* ZrWMoN<sub>2</sub> (Cc), (010) surface, 10.4 Å thick: vdW-DF-cx calculated band gap 0.00 eV
* Zr<sub>2</sub>FeIn (P4/mmm), (110) surface, 4.4 Å thick: DFT (PBEsol) surface energy per unit area 1.46 J m⁻²
* Ga<sub>4</sub>AlN<sub>2</sub>P<sub>3</sub>, (11-20) slab, thickness: approx. 7 Å, indexing: ordered cell, substitution: As for outermost P: HSE06 hybrid DFT calculated min. direct gap 1.971 eV
* Au<sub>2</sub>Sn<sub>3</sub> (R-3c), (10-11) surface, 8.8 Å thick: HSE06 hybrid DFT work function 4.33 eV
* In2TeSe (Cm), sheet, 1 layer: DFT-LDA (remark: doubtful) E<sub>vac</sub> − E<sub>VBM</sub> 5.29 eV
* Ti<sub>4</sub>MnCu (P4/mmm), neutral titanium-on-copper antisite defect (Ti<sub>Cu</sub>), 24-atom supercell: r2SCAN meta-GGA DOS spin polarization near E<sub>F</sub> -21.60 %, highest spin magnetic moment among all atomic sites 1.463 μ_B
* MgTe (P4<sub>2</sub>/mnm): DFT (PBEsol) (remark: doubtful: the cell is unstable against strain in DFT) elastic constant C<sub>11</sub> 27.25 GPa, elastic constant C<sub>12</sub> 35.26 GPa, elastic constant C<sub>13</sub> 29.64 GPa, elastic constant C<sub>33</sub> 59.01 GPa, elastic constant C<sub>44</sub> 9.33 GPa
* La12AgAl3 (P4/mmm), neutral La vacancy (site 2 of 5), 32-atom cell: HISS density of states within about 0.4 eV of the Fermi energy 1.022 states/eV per atom
* Cu<sub>2</sub>Al<sub>2</sub>SSe<sub>3</sub> (C2), substitutional cobalt on the copper site (Co<sub>Cu</sub>), with 25% cobalt: HSE06 hybrid DFT a-axis length 12.16 Å, b-axis length 5.593 Å, c-axis length 5.553 Å, mean dopant–neighbour distance over the 4 closest atoms 2.432 Å, per-atom volume change ΔV/V<sub>0</sub> 0.170 %
* RbMg<sub>4</sub>Sb<sub>3</sub> (P4/mmm), neutral antimony vacancy defect (v<sub>Sb</sub>) (4-fold site), 32-atom supercell: DFT (PBEsol) (remark: doubtful) M<sub>tot</sub> per cell 0.926 μ_B
* RhSn<sub>2</sub> (I4/mcm), substitutional niobium on the rhodium site (Nb<sub>Rh</sub>), 1 of 8 replaced: PET-MAD-S 1.6 (machine-learned potential) energy of substitution 1.34 eV
* MgGa<sub>3</sub> (Pm-3m), neutral gallium interstitial (Ga<sub>i</sub>), in the gallium-rich limit, using a cell of 32 atoms: vdW-DF-cx formation energy E<sub>f</sub> 0.58 eV
* CaAlSiO<sub>4</sub>F (C2/c): r2SCAN meta-GGA heat of formation -3.44 eV atom⁻¹ [experiment: formation enthalpy = -2728 kJ/mol (298.15 K, thermodynamic retrieval using the calorimetric entropy)]
* Na2NiSnO4 (P2/m), neutral Na-on-Ni antisite, 32-atom cell: r²SCANh calculated maximum bandgap in the neighbourhood of the Fermi energy 2.264 eV, M<sub>tot</sub> per cell 5 μ_B, highest spin magnetic moment among all atomic sites 1.548 μ_B
* YAgSn (P6<sub>3</sub>mc), (10-10) surface, 12.1 Å thick: WC (remark: doubtful: it includes the strain energy of another functional's geometry) surface energy per unit area 1.51 J m⁻²
* InAl3B2P6 (P3m1): r2SCAN meta-GGA a-axis length 3.680 Å, c-axis length 18.69 Å